Computed values

Q: What does DFT-PBE give for a neutral V(Ir) center in iridium (27-atom cell, from the pure elements) (remark: doubtful)?
A: The E_f is 2.1 eV.
Experiment gives Ir (Fm-3m) a vacancy formation energy of 1.97 eV.

Task: estimate the DFT-PBEsol result for Ta2VC3 (space group No. 71).
Answer: unit-cell parameter a 3.081 Å, unit-cell parameter b 4.364 Å, unit-cell parameter c 9.227 Å, density 12.02 g cm⁻³, avg. NN distance rNN 2.156 Å and smallest interatomic separation 2.144 Å

Q: What does DFT-PBE give for a film, in (110) orientation, of Hf2Au (about 9 Å thick, with Cd for the outermost Au)?
A: The average DOS within approximately ±0.2 eV of the Fermi level is 1.268 states/eV per atom.

Q: What does DFT-PBE give for Cd3Sb2P4 (space group P-43m)?
A: The highest zone-center phonon frequency of the computed cell is 248.4 cm-1.

Q: What does PET-OMat-S (machine-learned potential) give for ZnCdSSe (space group No. 24)?
A: The formation enthalpy is -0.7 eV/atom.

Task: estimate the SevenNet-0 (machine-learned potential) result for ordered Hf0.5Ti0.5O2 (space group No. 119).
Answer: formation enthalpy -3.3 eV/atom
Measurements on HfTiO4 (orthorhombic alpha-PbO2 type, disordered, Pbcn) find a formation enthalpy of -2034 kJ/mol, or -3.513 eV/atom (powder, 298 K, oxide-melt solution calorimetry with tabulated oxide enthalpies).

Task: estimate the DFT-PBE result for a neutral La(Bi) center in a sheet of LaBiI6 (32-atom cell).
Answer: thickness d from the bottommost to the topmost atom 3.746 Å, average nearest-neighbor outward relaxation at the defect site 0.064 Å and displacement d_max of the most displaced host atom 0.135 Å

Task: estimate the DFT-PBEsol result for the (010) face of AlInGa4P4As2 (space group No. 8) (5.9 Å film).
Answer: electron affinity (EA) 5.1 eV

Task: estimate the r²SCAN+D3(BJ) result for a neutral V(Ta) center (next to 4 S and 3 Se) in PdTa2S3Se3 (space group No. 8) (27-atom cell).
Answer: average DOS within approximately ±0.4 eV of the Fermi level 0.190 states/eV per atom

Task: estimate the DFT-PBEsol result for Cu4OSe (space group No. 215).
Answer: conduction-band effective mass 0.51 m_e

Q: What does PET-OMAD-S (machine-learned potential) give for NbMoAlC (space group No. 187)?
A: The incompressibility is 173 GPa.

Q: What does DFT-PBE give for a F(O) center (next to 1 Hf and 1 Pb) in Ba2PbHfO6 (space group No. 123) (1 in 24) (remark: doubtful)?
A: The calculated max. energy gap near EF is 0.725 eV.